Simulation summary

SnSiO4 [F-43m, no. 216] | LDA | mean electron effective mass: 0.48 electron masses
SiAs2O7 [P63/m, no. 176] | PBE | mean electron effective mass: 0.55 electron masses
ZrGe3O8 [C2/m, no. 12] | mBJ | mean electron effective mass: 0.39 electron masses
PbSi7C8 [Pm, no. 6] | r2SCAN | mean electron effective mass: 0.27 electron masses
open-framework Si (Si24) [Cmcm, no. 63], pressurized to 4 GPa | GLLB-SC | mean electron effective mass: 0.29 electron masses [measured: Si (Fd-3m) at ambient pressure: electron mass = 0.26 mₑ (a conductivity mass)]
Zn4SSe2Te [Pmm2] | PBEsol | mean electron effective mass: 0.10 electron masses
InAl3P4 [R3m, no. 160] | mBJ | mean electron effective mass: 0.39 electron masses
Cu3TeS3Cl [R3m, no. 160], sheared by +3% between the [1-100] and [11-20] axes | PBEsol | mean electron effective mass: 0.56 electron masses